Calculated properties

HISS run on SrCuO2 (strontium copper oxide) (Cmcm), +1% axial strain in the [010] direction (remark: doubtful) finished: computed electronic band gap = 1.52 eV; vs observed: unstrained SrCuO2 (Cmcm): band gap 1.42 eV (single crystal, 300 K, polarized absorption)
DFT-r2SCAN run on lanthanum (La) (P63/m) finished: computed electronic band gap = 0.00 eV; vs observed: La (Fm-3m): band gap 0 eV (a metal, no gap)
DFT-HSE06 run on Pt-Au-Cu compound PtAu4Cu3 (Pmmm) finished: computed electronic band gap = 0.00 eV
DFT-HSE06 run on In1 P1 Te1 Zn1 (R3m) finished: computed electronic band gap = 1.29 eV
DFT-HSE06 run on chalcopyrite CuAlSe2 (I-42d), +3% biaxial strain in the (100) plane finished: computed electronic band gap = 2.19 eV; vs observed: unstrained CuAlSe2 (I-42d): band gap 2.6 eV
DFT-r2SCAN run on Ba3ZnSe4 (R-3c), -0.8% uniaxial strain along [0001] finished: computed electronic band gap = 2.17 eV
DFT-PBEsol run on Zn2Al3GaTe8 (C2) finished: computed electronic band gap = 1.21 eV
r2SCAN+rVV10 run on Ru-Pt-Ni compound Ru3Pt2Ni (C2/m) finished: computed electronic band gap = 0.00 eV